NaAgTe (space group P4/nmm) | DFT-LDA (remark: doubtful: it includes the strain energy of another functional's geometry) | formation enthalpy -0.5 eV per atom
trigonal ZnS (space group No. 156), +2% biaxial strain in the (10-10) plane | Stillinger-Weber (force field) | volume per atom 20 Å3/atom [experiment: unstrained ZnS (8-layer polytype, P63mc): volume = 19.71 Å³/atom (diffraction)]
monoclinic WO$_{3}$ (space group No. 14), +1.2% shear strain between [001] and [010] | M06-SX | calculated lowest direct band-gap energy E$_{dir}$ 3.723 eV [experiment: unstrained WO3 (monoclinic, P21/c): band gap = 2.8 eV]
InN (space group F-43m), +2% uniaxial strain along [110] | r2SCAN meta-GGA | energy relative to the unstrained structure 2.722 meV per atom | σ (uniaxial, tension positive) 2.878 GPa
orthorhombic Y$_{3}$Cu$_{2}$ (space group No. 65) | PET-OMAD-S (machine-learned potential) | lowest zone-center optical phonon frequency (negative if imaginary) 88.55 cm^-1
orthorhombic ordered Cd$_{0.5}$Zn$_{0.5}$Se (space group No. 26) | MS1 | formation enthalpy -0.6 eV per atom
rhombohedral Li$_{2}$NaInCl$_{6}$ (space group No. 146), -2.4% biaxial strain in the (10-10) plane, other dimensions held | GW (G₀W₀@HSE06) | calculated lowest direct band-gap energy E$_{dir}$ 6.881 eV
tetragonal TaPd$_{6}$In (space group No. 123) | PET-OMat-S (machine-learned potential) | elastic stiffness constant C$_{44}$ 85.37 GPa | Poisson's ratio from the Hill-averaged bulk and shear moduli 0.306 | longitudinal sound velocity v$_{l}$ (polycrystalline) 4.677 km/s | S-wave velocity of the polycrystalline material 2.470 km/s | Debye temperature Θ$_{D}$ from the average sound velocity 326.5 K
CuAg3Si2Se6 (space group P1), at 0.5 GPa | TASK | calculated energy gap 1.5 eV
TiN (space group F-43m) | r2SCAN+SOC | mean density of states in a window of roughly ±0.2 eV centred on E$_{F}$ 0.392 states/eV per atom | energy relative to the rock-salt phase 307.7 meV per atom
tetragonal LaPd$_{5}$P (space group No. 123) | DFT (PBEsol) (remark: without LO-TO splitting) | highest Γ-point phonon frequency 299 cm^-1
orthorhombic KC (space group No. 71) | HSE06 hybrid DFT | volume per atom 26 Å3/atom [experiment: KC (C2/m): volume = 32.07 Å³/atom (diffraction)]